Simulation summary

Task: estimate the r²SCAN result for orthorhombic Ba₂ScTaO₆ in Pmm2 (uniaxially strained by -3% along [100]).
Answer: longest Ba bond length in the first coordination shell 3.153 Å and mean transverse strain ε_trans 0.904 %

Task: estimate the MACE-MPA-0 (machine-learned potential) result for cubic CaMn₂Se₄ in Fd3̄m.
Answer: min. optical phonon freq. at Γ (imag. as negative) 52.27 cm^-1

Q: What does r²SCAN give for hexagonal AgCu₃InBi in P6̄m2?
A: The formation energy from the elements is 0.30 eV atom⁻¹.

Q: What does PBEsol give for rock-salt RbBr in Fm-3m (+2% biaxial strain in the (001) plane, other dimensions held)?
A: The hole eff. mass (directional harmonic avg.) is 1.414 m_0, the E_strained − E_unstrained is 3.228 meV atom⁻¹ and the avg. in-plane stress (+ = tension) is 0.644 GPa.

Task: estimate the PBE+D3(BJ) result for rutile MgF₂ in P4₂/mnm (ε_biax = -1% in the (001) plane).
Answer: volume per atom 11.0 Å^3/atom
In experiments on unstrained MgF2 (P42/mnm), the volume is 10.88 Å³/atom (diffraction).

Task: estimate the PBE result for monoclinic Ta₂W₃VC₆ in Cm (remark: doubtful: it includes the strain energy of another functional's geometry).
Answer: formation energy from the elements -0.18 eV atom⁻¹

Q: What does MACE-MPA-0 (machine-learned potential) give for tetragonal ordered Hf₀.₅Ti₀.₅N in P4/mmm?
A: The min. optical phonon freq. at Γ (imag. as negative) is 140.2 cm^-1.

Q: What does PBE give for cubic Li₆NiCl₈ in Fm3̄m?
A: The magnetic moment is 0.13 μ_B/atom.

Task: estimate the PBEsol result for monoclinic In₂GaAlN₄ in Cm (ε_biax = +2.4% in the (001) plane).
Answer: hole eff. mass (directional harmonic avg.) 0.233 m_0, E_strained − E_unstrained 12.00 meV atom⁻¹ and avg. in-plane stress (+ = tension) 6.111 GPa

Q: What does PET-OMat-S (machine-learned potential) give for LiCoOSe in R3m (at 4.5 GPa)?
A: The min. optical phonon freq. at Γ (imag. as negative) is 173.8 cm^-1.

Task: estimate the rVV10 result for trigonal WMo₃S₂Se₆ in P3m1.
Answer: volume per atom 20.6 Å^3/atom

Task: estimate the PBEsol result for orthorhombic In₄Sb₃Bi in Pmm2.
Answer: volume per atom 35.4 Å^3/atom

Q: What does HSE06 give for orthorhombic Al₃PAs₂ in Imm2 (remark: doubtful: the step to a band edge, which was taken from another method's bands, may not hold here)?
A: The calculated lowest direct bandgap is 2.318 eV.

Q: What does PBEsol give for Y4O3S3 in P2/m (remark: doubtful)?
A: The hole eff. mass (directional harmonic avg.) is 0.426 m_0.

Q: What does PET-MAD-S 1.6 (machine-learned potential) give for tetragonal BaPd₂PSb in P4mm?
A: The volume per atom is 23.5 Å^3/atom.

Q: What does r²SCAN give for cubic Ba₂RuNbO₆ in Fm3̄m?
A: The density of states within about 0.2 eV of the Fermi energy is 0.329 states/eV per atom, the spin polarization around the Fermi energy is -99.90 % and the maximum local spin moment is 0.813 μB.

Q: What does MACE-MPA-0 (machine-learned potential) give for tetragonal Ag₂GaAlS₄ in I4̄?
A: The min. optical phonon freq. at Γ (imag. as negative) is 40.11 cm^-1.

Q: What does PBE give for monoclinic PdCo₃Ge₂Si₂ in Pm?
A: The formation energy from the elements is -0.38 eV atom⁻¹.

Task: estimate the PET-OMat-S (machine-learned potential) result for ZrSi7C8 in P3m1.
Answer: volume per atom 11.2 Å^3/atom

Task: estimate the PBE result for w-BN.
Answer: calculated band-gap energy 5.28 eV
Measurements on BN (hexagonal (α-BN), P63/mmc) find a band gap of 6.0 eV (approximate).

Task: estimate the WC result for monoclinic ordered W₀.₇₅Mo₀.₂₅ in P2/m (under +4.5% shear between [001] and [010]) (remark: doubtful: the differences between the cells may be largely numerical noise or rounding).
Answer: density of states within about 0.2 eV of the Fermi energy 0.480 states/eV per atom and mean magnitude of the group velocity on the Fermi surface 7.460 10⁵ m/s

Task: estimate the r²SCAN result for trigonal Hg₃S₂Se in P3m1.
Answer: formation energy from the elements -0.23 eV atom⁻¹

Q: What does MACE-MPA-0 (machine-learned potential) give for orthorhombic Li₄MoCo₃P₄ in Amm2?
A: The formation energy from the elements is -0.64 eV atom⁻¹.

Task: estimate the LDA result for orthorhombic Co₃Cu₄Al₅ in Cmm2.
Answer: density of states within about 0.4 eV of the Fermi energy 0.552 states/eV per atom, spin polarization around the Fermi energy -25.42 % and maximum local spin moment 1.252 μB